rMS-RPBEl run on Cd4Zn2S3Te3 [P1], neutral Cd vacancy (site 3 of 4), 24-atom cell, from the pure elements (remark: doubtful: it includes the strain energy of another functional's geometry) finished: ΔEf = 2.51 eV
SOGGA run on Ti-Co-Al compound TiCo6Al5 [Cmmm, No. 65], (0 1 0) facet, 6.0 Å thick layer (remark: doubtful: it includes the strain energy of another functional's geometry) finished: surface energy σ = 2.50 J/m2
r2SCAN+rVV10+SOC run on Nb [P63/mmc], Mo substituting for Nb (16-fold site), 1 in 36 (remark: doubtful: it includes the strain energy of another functional's geometry) finished: substitutional energy = 0.86 eV
DFT-r2SCAN run on layered RhLiO2 (11-20) surface, 4.6 Å thick layer finished: surface energy σ = 2.37 J/m2
DFT-r2SCAN run on Cd2RbCsOSe2 [P-1, No. 2] finished: hole effective mass (harmonic mean over directions) = 0.720 m_e, Cs2Cd2OSe2–Rb2Cd2OSe2 mixing energy (C2/m endmembers as reference) = 2.915 meV per atom
DFT-HSE06 run on Yb4Os7Ge6 (ytterbium osmium germanide) [Im-3m, No. 229], neutral V_Ge, 34 atoms/cell finished: mean density of states in a window of roughly ±0.4 eV centred on EF = 0.606 states/eV per atom
DFT-PBEsol run on Nd2Pt2O7 [Fd-3m] finished: lattice constant a = 10.31 angstrom; vs lab value: a = 10.404 Å (diffraction)
MS-PBEl run on Ti3Sb (titanium antimonide) [I4/mcm, No. 140], (1 0 1) facet, 9.3 Å thick layer (remark: doubtful: it includes the strain energy of another functional's geometry) finished: surface energy σ = 1.55 J/m2
r2SCAN+SOC run on Pd-Cu-In compound Pd5CuIn2 [Pbam, No. 55], neutral N_i, 32-atom supercell, referenced to the pure elements (remark: doubtful: it includes the strain energy of another functional's geometry) finished: ΔEf = 2.33 eV
DFT (LDA) run on Al7P4As3 [Cm, No. 8], neutral V_Al (site 4 of 7), 42-atom supercell, referenced to the pure elements (remark: doubtful: it includes the strain energy of another functional's geometry) finished: ΔEf = 5.42 eV
r2SCAN+rVV10 run on NbW3S3Se5 [Pm] finished: lattice constant a = 5.698 angstrom, b = 3.294 angstrom, c-axis lattice parameter = 12.83 angstrom
DFT-HSE06 run on SnHgAg2S3Te [Cm, No. 8] (remark: doubtful) finished: hole effective mass (harmonic mean over directions) = 0.291 m_e
DFT-r2SCAN run on CdNb2O6 (cadmium niobium oxide) [C2/m, No. 12] finished: calculated band gap = 3.81 eV
DFT-PBEsol run on Pb8S5Se3 [P1, No. 1], In_Pb (site 3 of 8), 1-in-16 replacement (remark: doubtful: the k-mesh, or the interpolation on it, may be too coarse) finished: doped-site bond distance d_avg, averaged over the 6 nearest neighbours = 2.756 angstrom
DFT-r2SCAN run on Ba5Bi2O2 (barium bismuth oxide) [P4/mmm, No. 123], neutral H_i, 36 atoms/cell (remark: doubtful) finished: calculated width of the largest electronic gap close to EF = 0.511 eV
DFT-HSE06 run on HfW2C2 [R-3m], P substituting for C, 1 in 14 finished: mean density of states in a window of roughly ±0.4 eV centred on EF = 0.336 states/eV per atom
DFT-r2SCAN run on Lu-Cu-Al compound LuCuAl [P31m, No. 157] finished: lattice constant a = 7.004 angstrom, c-axis lattice parameter = 3.784 angstrom
DFT-PBEsol run on Ba2LaNbO6 (barium lanthanum niobium oxide) [C2/m, No. 12], Ir_Nb, 1-in-4 replacement (remark: doubtful: two programs disagree under PBEsol) finished: substitutional energy = 7.31 eV
HSEsol run on AuCu2GeTe4 [I-42m] finished: mean density of states in a window of roughly ±0.4 eV centred on EF = 0.378 states/eV per atom
r2SCAN+SOC run on PdSbF6 [Fm-3m] finished: formation enthalpy = -1.96 eV per atom
DFT-PBEsol run on RbCaCl3 (rubidium calcium chloride) [R3c, No. 161], (11-20) facet, 15.1 Å thick layer finished: electron affinity = 2.22 eV
DFT-r2SCAN run on Mg3Nb6O11 (magnesium niobium oxide) [P-3m1, No. 164], Pb_Nb, 1-in-12 replacement finished: net μ_spin per cell = 1 μB, largest atomic spin magnetic moment = 0.110 μB
HISS run on MgHgS2 [Cm], (010) surface, 5.7 Å film (remark: doubtful: it includes the strain energy of another functional's geometry) finished: surface energy σ = 0.36 J/m2
DFT-r2SCAN run on SrInP (strontium indium phosphide), (100)-oriented film, roughly 7 angstroms thick, using the ordered phase's crystallographic axes, outermost strontium atoms replaced by calcium finished: WF = 4.08 eV
OFR2 run on V6AlSn [Pm-3] finished: mean density of states in a window of roughly ±0.4 eV centred on EF = 1.253 states/eV per atom, degree of spin polarisation around EF = -15.84 %, largest atomic spin magnetic moment = 0.324 μB
MS-B86bl run on Ta2CN [P-6m2, No. 187], Si_C, 1-in-8 replacement (remark: doubtful: it includes the strain energy of another functional's geometry) finished: substitutional energy = 3.43 eV
PET-MAD-S 1.6 (machine-learned potential) run on Sc4Ag2HgAl [C2/m] finished: cell volume per atom = 20.3 Å³/atom
DFT-r2SCAN run on InCr4GeC2 [P-6m2, No. 187], Al_Ge, 1-in-4 replacement (remark: doubtful) finished: mean density of states in a window of roughly ±0.4 eV centred on EF = 0.514 states/eV per atom, degree of spin polarisation around EF = 16.16 %, largest atomic spin magnetic moment = 2.032 μB
DFT-PBEsol run on NbTiCN [C2/m, No. 12] finished: Debye temperature from elastic constants = 821.1 K
r2SCAN+SOC run on Hf7TiC8 (hafnium titanium carbide) [C2/m, No. 12] finished: mean density of states in a window of roughly ±0.4 eV centred on EF = 0.123 states/eV per atom
DFT-PBEsol run on SrAg2Te2 (strontium silver telluride) [P-3m1, No. 164] finished: calculated smallest valence-to-conduction band gap at the same k-point = 0.820 eV
r2SCAN+rVV10 run on Ca2PtO4 (calcium platinum oxide) [Pbam, No. 55], (1 0 0) facet, 11.4 Å thick layer finished: VBM depth below vacuum = 4.41 eV